DFT results

formula	symmetry	case	theory	remark	result	experiment
Ti2CoNi2Si4	P-3m1	neutral Si-on-Ni antisite, 36-atom cell, from the pure elements	PBEsol	-	E_f 1.98 eV	-
(100)-oriented Au2SnBi surface	No. 59	d_slab = 8.8 Å	HISS	doubtful	mean density of states in a window of roughly ±0.2 eV centred on E_F 0.367 states/eV per atom	-
(001)-oriented Fe3Co2Ni7 surface	No. 5	d_slab = 6.0 Å	PBEsol	-	E_vac − E_F 5.20 eV	-
TaNbCu3Al3	P4mm	Au substituting for Cu (next to 2 Al, 6 Cu, 2 Nb and 2 Ta), 1 in 12	SG4	-	mean density of states in a window of roughly ±0.4 eV centred on E_F 0.553 states/eV per atom	-
Sr4Fe3IrSi4	No. 115	neutral iron-site vacancy (VFe) (site 1 of 3), 24-atom simulation cell	HSE06	-	mean density of states in a window of roughly ±0.4 eV centred on E_F 0.514 states/eV per atom	-
(110)-oriented ordered Ba0.8Sr0.2Zn surface	No. 123	d_slab = 8.4 Å	r²SCAN	-	mean density of states in a window of roughly ±0.2 eV centred on E_F 0.908 states/eV per atom	-
CoCuSn6	No. 148	-	PET-OMat-S (machine-learned potential)	-	Hill-averaged shear modulus G_H 13.62 GPa; E_VRH 37.87 GPa; elastic stiffness constant C11 83.12 GPa; elastic stiffness constant C12 58.39 GPa; elastic stiffness constant C13 50.44 GPa; elastic stiffness constant C33 56.07 GPa	-
(010)-oriented PdCrO4 surface	No. 65	d_slab = 9.5 Å	AM05	doubtful: it includes the strain energy of another functional's geometry	E_surf 0.66 J/m2	-
Zr2FePt9	P4/mmm	W substituting for Zr, 1 in 4	r²SCAN	not the ground state	energy of substitution 3.88 eV	-
ZrSn3S8	No. 8	-	r2SCAN+D3(BJ)	-	crystal density 4.224 g/cc; average distance from each atom to its closest neighbor 2.561 angstrom; unit-cell parameter a 24.54 angstrom; b-axis length 3.656 angstrom; lattice parameter c 6.371 angstrom; lattice angle β of the conventional cell 104.5 degrees	-
MgBe7C4	No. 215	-	SG4	doubtful	mean electronic dielectric constant ε_∞ 7.355; long-wavelength index of refraction (isotropic average) 2.712	-
LaIr4B4	No. 86	-	r²SCAN	-	mean atomic volume 13.1 Å^3/atom	volume 12.99 Å³/atom (diffraction)
ordered Hf0.5Ti0.5Se1.5Te0.5	No. 11	antimony atom occupying a titanium lattice site (SbTi), 1-in-4 replacement	vdW-DF-cx	doubtful: the average over energy may be far from the value at the Fermi level itself, and can even change the other way	mean density of states in a window of roughly ±0.4 eV centred on E_F 0.257 states/eV per atom	-
(10-10)-oriented Zr3PtNi2Zn3 surface	No. 189	d_slab = 12.0 Å	r²SCAN	-	calculated band gap 0.00 eV	-
ordered ZnSn0.25Si0.75P2	No. 5	-	PET-OMAD-S (machine-learned potential)	-	mean atomic volume 19.6 Å^3/atom	-
NaGa11S18	No. 1	-	DD-PBE0	-	calculated largest spacing between adjacent energy levels near the Fermi level 2.995 eV; calculated energy gap between occupied and unoccupied states 2.995 eV	-
Ba3Sr4	I4/mmm	(101) surface, 9.5 Å film	r²SCAN	-	average distance from each atom to its closest neighbor 4.189 angstrom; film thickness (nucleus to nucleus) 8.915 angstrom; minimum interatomic distance 4.095 angstrom	-
BaScAs	No. 129	-	r2SCAN+SOC	-	mean density of states in a window of roughly ±0.4 eV centred on E_F 0.890 states/eV per atom	-
Hf2Sn2Ge4SO15	Cm	close pair	HSE12+SOC	doubtful: the cells may differ in a second way, such as a distortion that only some of them made, so their differences needn't come from the stated change	calculated largest spacing between adjacent energy levels near the Fermi level 2.816 eV; calculated energy gap between occupied and unoccupied states 2.816 eV	-
(010)-oriented YScMn2CSi2 surface	No. 8	d_slab = 3.7 Å	optB88-vdW	-	magnetic moment 0.88 μB per atom	-
(11-20)-oriented NiAs-type AlP surface	No. 194	d_slab = 10.7 Å	PBEsol	-	E_vac − E_F 5.50 eV	-
FeCo4Ni8	No. 12	-	HISS	-	magnetic moment 1.30 μB per atom	-
Au5Cu	No. 65	-	PBEsol	-	mean atomic volume 16.2 Å^3/atom	-
(100)-oriented Hg2ZnO3 surface	No. 36	d_slab = 10.5 Å	r²SCAN	-	E_surf 0.54 J/m2	-